DFT (r2SCAN) run on Ti5P3 (P6_3/mcm, No. 193) finished: magnetization M = 0.13 Bohr magnetons per atom
r²SCAN+U run on Rb2Mn(HPO4)(H2PO4)F2 (P2_1, No. 4) finished: Mn magnetic moment = 3.28 μB
DFT (r2SCAN) run on Hf3O (R-3c) finished: average net Bader charge per Hf atom = 0.51 e, average net Bader charge per O atom = -1.51 e
hybrid DFT (HSE06) run on Tl2Mn2ZrSe4 (C2/m, No. 12) finished: calculated band gap E_g = 0.14 eV
r²SCAN + SOC run on ZrCoZn2 (Cmcm, No. 63) finished: MAE/V = 0.61 MJ/m³, magnetic anisotropy energy (MAE) = 0.23 meV per magnetic atom
hybrid DFT (HSE06) run on C4H6CuN8 (P2_1/c, No. 14) finished: magnitude of the largest Cu magnetic moment within atomic spheres = 0.73 μB
DFT (r2SCAN) run on Tl3Al2(PO4)3 (Pnma) finished: a-axis electron effective mass = 0.49 m_e, electron mass parallel to the c-axis = 0.76 m_e, m_e*[010] = 4.0 m_e
DFT (r2SCAN) run on SrAgAuSn2 (I-4m2, No. 119) finished: principal component of the electric field gradient at the tin site = 7.76 ×10²¹ V/m², quadrupole asymmetry parameter for tin = 0.59
r²SCAN+U run on Ba2YMoO6 (P21/c) finished: magnetic ordering (Curie) temperature = 16 K, magnetic transition temperature from mean-field theory (MFT) = 26 K, asymptotic Curie temperature = 26 K, width of the magnon spectrum = 39 meV; vs observed: Ba2YMoO6 (double perovskite, Fm-3m): Curie-Weiss temperature = -91 K
DFT (r2SCAN) run on Sc2CrSi2 (C2/m, No. 12) finished: ⟨V_Bader⟩(Sc) = 12.1 Å³, ⟨V_Bader⟩(Cr) = 15.0 Å³, ⟨V_Bader⟩(Si) = 24.3 Å³
DFT (r2SCAN) run on Sr3Al2N4 (Pnna, No. 52) finished: density of states effective mass for electrons = 0.38 m_e, conduction-band effective DOS at 300 K = 5.8e+18 cm⁻³, energy offset of the second conduction band from the first = 0.64 eV, hole effective mass m_h* = 3.9 m_e, hole DOS mass m_dh = 7.2 m_e, effective density of states at the valence band edge at 300 K = 4.8e+20 cm⁻³
r²SCAN+rVV10 run on C11H7ClFN3O (P-1, No. 2) finished: average volume per atom = 10.3 Å³/atom; vs observed: volume = 10.89 Å³/atom (180 K, diffraction)